Simulation summary

When Pb2BiSbTe5 [P1] (on the lattice of Sn2BiSbTe5) is calculated with HSE06, the calculated smallest direct gap is 0.661 eV. We ran SevenNet-l3i5 (machine-learned potential) on AsNO [I2_12_12_1, No. 24] (using the PNO cell parameters) and found that its bulk modulus is 75 GPa. When Hf5Al2C3 [R-3m, No. 166] is calculated with r2SCAN, the density is 10.38 g/cm³, the mean distance to the nearest neighbour is 2.402 Å, the lattice constant a is 3.270 Å, the lattice constant c is 50.91 Å and the mean distance from the Hf site to its first shell of neighbours is 2.275 Å. When C4H5ClN2O4 [P2_1/c, No. 14] (P = 3 GPa) is calculated with r2SCAN+D3(BJ), the volume is 9 Å³/atom. Measurements on C4H5ClN2O4 (P21/c) at ambient pressure find a volume of 10.63 Å³/atom (294 K, diffraction). When Hf2Ta3Si4 [P2_1/c, No. 14] is calculated with HSE06, the calculated band gap is 0.0 eV. When ordered Zr0.5Ti0.5Ir2Cu [P4/mmm, No. 123] (biaxial ε∥ = +2%, (100) plane) is calculated with MACE-MPA-0 (machine-learned potential), the energy relative to the unstrained cell is 11.91 meV/atom and the mean in-plane stress, positive in tension is 6.192 GPa. We ran r2SCAN+rVV10 on CoNi [Pnma, No. 62] (remark: doubtful: it includes the strain energy of another functional's geometry) and found that its formation energy is 0.0 eV/atom. When Sc3InGa2N6 [Amm2, No. 38] is calculated with PBEsol (remark: doubtful), the mean electron effective mass is 0.31 m_e. We ran PBEsol on ScB4N5 [I-4, No. 82] and found that its hole mass (harmonic mean over directions) is 1.583 m_e, its shear modulus (Hill average) is 145.9 GPa, its Young's modulus (Hill average) is 376.7 GPa, its elastic constant C11 is 452.8 GPa and its elastic constant C12 is 215.2 GPa. We ran rMS-RPBEl on MgPb3S3Se [R3m, No. 160] (remark: doubtful: it includes the strain energy of another functional's geometry) and found that its formation energy is -0.6 eV/atom. We ran TM on Ta6FeP2 [P-62m, No. 189] (strained +2.25% in shear between [1-100] and [11-20]) and found that its density of states within about 0.2 eV of the Fermi level is 0.695 states/eV per atom. When Zr4Fe7Ge6 [Im-3m, No. 229] (under biaxial strain of +4.5% in the (001) plane, other dimensions fixed) is calculated with PBEsol (remark: doubtful), the net magnetic moment is 0.3 μB/atom. We ran GW (G₀W₀@r2SCAN) on HgCr2O4 [I4_1/amd, No. 141] (under biaxial strain of -3% in the (100) plane, other dimensions fixed) and found that its calculated band gap is 1.8 eV. We ran rVV10 on Cu2MnGeS4 [I-42m, No. 121] (biaxial ε∥ = +2%, (001) plane) and found that its net magnetic moment is 0.6 μB/atom. We ran r2SCAN on Co4NiCu [P-6, No. 174] and found that its density of states within about 0.2 eV of the Fermi level is 0.733 states/eV per atom, its spin polarisation near the Fermi level is -62.42 %, its shear modulus (Hill average) is 71.58 GPa, its Young's modulus (Hill average) is 192.9 GPa, its elastic constant C11 is 303.9 GPa and its elastic constant C12 is 213.3 GPa. When MgMnCu2N [P4/mmm, No. 123] is calculated with LDA (remark: not the ground state; doubtful: it includes the strain energy of another functional's geometry), the formation energy is 0.0 eV/atom.